DFT results

Q: What does DFT (PBE) give for tetragonal potassium hexabromostannate (+2.4% (001) biaxial strain, out-of-plane dimension fixed)?
A: The avg. NN distance r_NN is 2.850 Å, the minimum first-shell coordination distance d_min of Sn is 2.657 Å and the first-shell Sn bond distance (max.) is 2.659 Å.

Q: What does PET-MAD-S 1.6 (machine-learned potential) give for monoclinic GeSn₂N₄ (#6)?
A: The softest optical mode frequency at q = 0 (negative if unstable) is -64.91 cm⁻¹.

Task: estimate the DFT (PBE) result for rock-salt sodium bromide (+3% axial strain along [001] at fixed cross-section).
Answer: ε_s 8.0
When unstrained NaBr (NaCl type, Fm-3m) is measured, the static permittivity is 6.4 (infrared reflectivity oscillator fit).

Q: What does Stillinger-Weber (force field) give for cubic zinc selenide (+2.4% (001) biaxial strain)?
A: The cell volume per atom is 23.3 Å3/atom.
Experiment gives unstrained ZnSe (F-43m) a volume of 22.55 Å³/atom (diffraction).

Task: estimate the PBE+D3(BJ) result for Cu3Zn3P4 (P-43m).
Answer: electronic DOS in a window of about ±0.2 eV centered on the Fermi energy 0.400 states/eV per atom

Task: estimate the DFT (PBE) result for monoclinic TaWMoAsP₂ (#8).
Answer: electronic DOS in a window of about ±0.4 eV centered on the Fermi energy 0.411 states/eV per atom

Task: estimate the DFT (PBE) result for a sheet of MoSe2 (-1.5% biaxial strain in its plane).
Answer: avg. NN distance r_NN 2.533 Å, thickness d from the bottommost to the topmost atom 3.377 Å, minimum first-shell coordination distance d_min of Mo 2.533 Å and first-shell Mo bond distance (max.) 2.533 Å

Task: estimate the revTPSS result for a sheet of Ge2SSe (-1.2% biaxial strain in its plane).
Answer: E_vac − E_VBM 4.61 eV

Q: What does DFT (PBE) give for ε-Ag₃Sn (+0.75% [100] uniaxial strain)?
A: The first-shell Ag bond distance (max.) is 3.060 Å and the mean transverse strain ε_trans is -0.249 %.

Q: What does HSE06+D3(BJ) give for monoclinic Ga₂Al₂NP₃ (#6)?
A: The theoretical band gap E_g is 1.84 eV.

Q: What does DFT (PBEsol) give for monoclinic Au₃Ag₂Sn intermetallic (#12)?
A: The cell volume per atom is 17.9 Å3/atom.

Task: estimate the DFT (PBE) result for monoclinic SnCO₄ (#12).
Answer: CBM effective mass 0.54 m0